Calculated properties

[rev-vdW-DF2] TiMo5 in P-3m1, #164: density of states N(E) averaged over approximately EF ± 0.2 eV = 0.540 states/eV per atom
[SG4] Pt6AlIn in P4/mmm, #123, P4/mmm order with 67% unlike pairs: density of states N(E) averaged over approximately EF ± 0.4 eV = 0.626 states/eV per atom, energy per atom referenced to the Fm-3m atomic arrangement = -12.30 meV atom⁻¹
[r2SCAN] V3Ni in Pm-3n, on the lattice of V3Ir: density of states N(E) averaged over approximately EF ± 0.2 eV = 1.450 states/eV per atom
[MS1] Nb2TaMo in Fm-3m: density of states N(E) averaged over approximately EF ± 0.2 eV = 1.063 states/eV per atom, avg. Fermi velocity vF = 6.031 10⁵ m/s
[PBEsol] CeSc2In3 in P4/mmm, #123: mean atomic volume = 22.7 Å³ per atom
[HSE06] ilmenite NiTiO3 in R-3, +2% uniaxial strain along [0001], other dimensions held: ⟨dNN⟩ = 1.903 angstrom, d_min(Ti–first shell) = 1.861 angstrom, longest center-to-vertex distance in the Ti coordination polyhedron = 2.107 angstrom
[SCAN+rVV10] CdNbPt2 in P4/mmm, #123: mean atomic volume = 16.2 Å³ per atom
[LDA] Au2As2SeS in Pc, #7 (remark: doubtful: it includes the strain energy of another functional's geometry): formation energy per atom = 0.01 eV per atom
[PBEsol+SOC] Ti2Mn2VFeAl2 in P-4m2 (remark: doubtful): density of states N(E) averaged over approximately EF ± 0.2 eV = 1.148 states/eV per atom, maximum local spin moment = 2.476 μ_B, magnitude of the largest atomic orbital magnetic moment = 0.059 μ_B
[DD-RSH-CAM] SeO2 in C2/c: calculated direct gap Eg,dir = 5.819 eV
[DD-RSH-CAM] Ga2AsPO6 in R3m: calculated VBM–CBM gap = 4.75 eV
[PET-MAD-S 1.6 (machine-learned potential)] Hf4BC3 in Pm-3m: mean atomic volume = 12.8 Å³ per atom
[PET-OMat-S (machine-learned potential)] NbPtS2Se2 in Pm (remark: doubtful: it includes the strain energy of another functional's geometry): formation energy per atom = -0.55 eV per atom
[r2SCAN+D3(BJ)] CBr2OS in P2_1/c, #14: mean atomic volume = 24.0 Å³ per atom
[HSE06+D3(BJ)] CuCoCl3 in Cmc2_1, #36: maximum local spin moment = 2.632 μ_B
[PET-OMat-S (machine-learned potential)] Sc2Y2GaN5 in R-3m, #166, on the lattice of Sc2In2GaN5: elastic modulus C44 = 110.7 GPa, Poisson's ratio (Hill) = 0.279, longitudinal acoustic velocity (polycrystalline average) = 7.965 km/s, isotropic aggregate VS = 4.412 km/s, Debye temperature (elastic) = 643.2 K
[r2SCAN] Ti2MoC2 in P-6m2, #187: density of states N(E) averaged over approximately EF ± 0.2 eV = 0.415 states/eV per atom
[r2SCAN+D3(BJ)] VClBr3 in Pmn2_1, #31: a = 7.676 angstrom, lattice parameter b = 6.578 angstrom, lattice constant c = 6.359 angstrom, crystallographic density Dx = 3.373 g/cm3, ⟨dNN⟩ = 2.223 angstrom, d_min(Cl–first shell) = 2.138 angstrom
[PBEsol] Sc2Sb2Se3Te3 in Imm2, #44: mean atomic volume = 26.4 Å³ per atom
[HSE06] anatase TiO2 in I41/amd, -1% uniaxial strain along [100]: photon energy at which the absorption coefficient reaches 10 μm⁻¹ = 4.246 eV, refractive index n (λ = 589 nm) = 2.262, extinction coefficient at 589 nm = 0.000, refractive index n (λ = 193 nm) = 2.208 [experiment: unstrained TiO2 (anatase, I41/amd): refractive index 2.55 (powder)]
[HSE06] Cd2SiO4 in I4/mmm, #139: calculated VBM–CBM gap = 2.04 eV
[SevenNet-l3i5 (machine-learned potential)] CoNi3GeSi3 in R3: elastic modulus C44 = 39.45 GPa, Poisson's ratio (Hill) = 0.386, longitudinal acoustic velocity (polycrystalline average) = 5.653 km/s, isotropic aggregate VS = 2.440 km/s, Debye temperature (elastic) = 360.9 K
[HSE06] Ta3Nb2C5 in Immm, #71, +2.25% biaxial strain in the (010) plane: calculated VBM–CBM gap = 0.00 eV
[r2SCAN] hexagonal close-packed Mg, +2% biaxial strain in the (0001) plane (remark: doubtful: the k-mesh, or the interpolation on it, may be too coarse): mean atomic volume = 23.2 Å³ per atom [experiment: unstrained Mg (P63/mmc): volume 23.79 Å³/atom (diffraction)]